Computed values

HSE06 run on W₂MoCrN₄ in P-3m1, Ni_Cr center, 1/4 substitution finished: net magnetic moment of the simulation cell (spin only) = 10.08 Bohr magnetons, highest spin moment of any atom = 2.481 Bohr magnetons
PBE run on CdCl2-type cobalt chloride finished: highest spin moment of any atom = 2.455 Bohr magnetons; vs measured: ordered moment 3.1 μB (rhombohedral, for Co, neutron diffraction)
PBE run on (110)-oriented NbTaC₂ surface in P4/mmm, 4.5 Å thick film finished: D(E) averaged from about 0.2 eV below to about 0.2 eV above EF = 0.403 states/eV per atom
PBE+D3(BJ) run on CuSbPCl in P3m1, sheet, 2 layers finished: average nearest-neighbour interatomic distance = 2.508 Å, out-of-plane distance between the outermost atoms = 11.22 Å, average interlayer distance d = 7.137 Å
B3LYP run on Ba₂LaSbO₆ in R-3, F_O center, 1/24 substitution (remark: doubtful) finished: net magnetic moment of the simulation cell (spin only) = 1 Bohr magnetons
PBEsol run on GaAl3N4 in Cm, Cd substituting for Ga (site 1 of 2), 1 in 4 finished: calculated maximum gap around the Fermi energy = 2.737 eV, calculated gap between the highest occupied and lowest unoccupied levels = 0.000 eV; vs measured: Al0.75Ga0.25N (alloy, wurtzite, P63mc): band gap 5.25 eV (film, 300 K, deep-UV photoluminescence)
PET-OMat-S (machine-learned potential) run on HfSiC₂ in P3m1 (remark: doubtful: the cell is unstable against strain in DFT) finished: elastic tensor component C44 = 6.27 GPa
r²SCAN run on ScGaGeSiO₇ in P1 finished: calculated E_gap = 4.65 eV
PBE run on pyrite-type CdS2 in Pa-3, Cl substituting for S, 12.5% Cl (remark: doubtful: the moment doesn't fit the electron count, so bands are partly filled on this k-mesh) finished: net magnetic moment of the simulation cell (spin only) = 0.657 Bohr magnetons, highest spin moment of any atom = 0.256 Bohr magnetons
PBEsol run on HfZrTiN3 in P3m1, neutral Zr-on-Ti antisite, under +1.5% of biaxial strain in the (0001) plane, 24-atom cell, from the pure elements finished: defect formation enthalpy ΔHf = -0.07 eV
PET-MAD-S 1.6 (machine-learned potential) run on Zn₂CdF₂Br₄ in I4/mmm finished: formation energy = -1.46 eV/atom
r²SCAN run on S (sulfur) in Cmmm, (001) face, 12.9 Å thick film (remark: doubtful: it includes the strain energy of another functional's geometry) finished: surface energy γ = 0.14 J/m2